Simulation summary

formula & space group & system & functional & remark & result & experiment \\
\hline
rutile SnO2 & P42/mnm & - & PBEsol & - & elastic modulus C$_{44}$ 88.22 GPa; Poisson's ratio (Hill) 0.301; polycrystalline P-wave velocity 6.698 km/s; aggregate shear-wave velocity V$_{S}$ 3.571 km/s; Debye characteristic temperature from elastic data 515.7 K & C44 103.7 GPa (single crystal), Poisson's ratio 0.291 (polycrystal, 293 K), longitudinal speed of sound 7.05 km/s, transverse speed of sound 3.75 km/s (rutile, polycrystal), Debye temperature 554.8 K (rutile, 298 K, from elastic constants, Hill average of measured single-crystal constants) \\
Hf3SnO8 & I-42m & - & PBEsol & - & cell volume per atom 11.1 Å³/atom & - \\
ordered Ba$_{0.5}$Sr$_{0.5}$PtGaSn$_{2}$ & Amm2, no. 38 & - & PET-OMat-S (machine-learned potential) & - & cell volume per atom 25.4 Å³/atom & - \\
Rb$_{2}$SBr$_{4}$I$_{2}$ & C2/m, no. 12 & - & MACE-MPA-0 (machine-learned potential) & - & cell volume per atom 37.9 Å³/atom & - \\
TiAl3-type InPd$_{3}$ & - & +1% (110) biaxial strain & LDA & - & electronic DOS in a window of about ±0.2 eV centered on the Fermi energy 0.448 states/eV per atom; mean Fermi speed 5.913 10⁵ m/s; strain energy per atom 2.210 meV per atom; average in-plane normal stress (+ tensile, − compressive) 2.324 GPa & - \\
Sr5Se4Te & Immm & - & PBEsol & - & cell volume per atom 31.0 Å³/atom & - \\
Pd$_{5}$Mn & P$\bar{6}$2m, no. 189 & under +6.75% shear between [1$\bar{1}$00] and [11$\bar{2}$0] & PET-OMat-S (machine-learned potential) & not the ground state & lowest zone-center optical phonon frequency (negative if imaginary) 82.27 cm^-1 & - \\
PtBaAs$_{2}$ & Cmcm, no. 63 & - & HSE06 & - & ΔH$_{f}$ -0.97 eV per atom & - \\
ordered RbBa$_{0.5}$Sr$_{0.5}$I$_{3}$ & R3, no. 146 & - & SCAN+rVV10 & - & average electron effective mass 0.36 mₑ & - \\
LiKGeF$_{6}$ & P312, no. 149 & - & PBEsol & - & static dielectric constant κ 5.1 & - \\
In$_{2}$Cu$_{3}$Ti & P4/mmm, no. 123 & - & MACE-MPA-0 (machine-learned potential) & without LO-TO splitting & highest-frequency Γ mode without LO–TO splitting 185 cm^-1 & - \\
Au$_{6}$PdLi & I4/mmm, no. 139 & - & TM & - & ΔH$_{f}$ -0.15 eV per atom & - \\
CaLaCoCu & C2 & - & HSE06 & - & cell volume per atom 22.9 Å³/atom & - \\
Ca$_{2}$N$_{2}$S & C2/c, no. 15 & +0.8% uniaxial strain parallel to [010] & HSE06 & doubtful & calculated E$_{gap}$ 0.21 eV & - \\
TiCo2Ge & Fm-3m & +1% biaxial strain in the (110) plane & vdW-DF-cx & - & magnetic moment per atom 0.43 μ_B/atom & unstrained TiCo2Ge (L2_1 Heusler, Fm-3m): saturation moment per atom 0.485 μB (5 K, SQUID magnetometry) \\
Sn$_{2}$Ag & P6$_{3}$/mmc, no. 194 & - & optB88-vdW & - & electronic DOS in a window of about ±0.2 eV centered on the Fermi energy 0.405 states/eV per atom & - \\
Pd$_{2}$GeSb & Pmc2$_{1}$, no. 26 & - & PBEsol & - & electronic DOS in a window of about ±0.2 eV centered on the Fermi energy 0.454 states/eV per atom; VRH shear modulus G 31.41 GPa; modulus of elasticity (Hill average) 86.39 GPa; Poisson's ratio (Hill) 0.375; polycrystalline P-wave velocity 4.092 km/s; aggregate shear-wave velocity V$_{S}$ 1.828 km/s & - \\
InLi$_{2}$RbBr$_{4}$Cl$_{2}$ & P$\bar{1}$, no. 2 & - & r2SCAN & - & ΔH$_{f}$ -1.71 eV per atom & - \\
InNi$_{2}$Ti & Fm$\bar{3}$m, no. 225 & - & PBEsol & - & elastic modulus C$_{44}$ 74.22 GPa; Poisson's ratio (Hill) 0.360; polycrystalline P-wave velocity 5.262 km/s; aggregate shear-wave velocity V$_{S}$ 2.458 km/s; Debye characteristic temperature from elastic data 344.0 K & - \\
ZrMo3C4 & I4/mmm & - & PBEsol & - & elastic modulus C$_{33}$ 694.8 GPa; elastic modulus C$_{44}$ 89.73 GPa; Poisson's ratio (Hill) 0.296; polycrystalline P-wave velocity 7.970 km/s; aggregate shear-wave velocity V$_{S}$ 4.287 km/s; Debye characteristic temperature from elastic data 646.9 K & - \\
SnGe$_{8}$Si$_{3}$ & Pmm2, no. 25 & - & v2-sregTM & doubtful: the gap is so narrow that the bands may be inverted & reciprocal of the direction-averaged inverse hole effective mass 0.106 mₑ & - \\
Cd$_{2}$HgSe$_{3}$ & Cc, no. 9 & - & HSE06 & - & ΔH$_{f}$ -0.62 eV per atom & - \\
BaHOAt & C2/m & - & PBEsol & - & Debye characteristic temperature from elastic data 98.61 K & - \\
ordered Sn$_{0.5}$Ge$_{0.5}$ & Pmna, no. 53 & - & r2SCAN & - & cell volume per atom 28.7 Å³/atom & - \\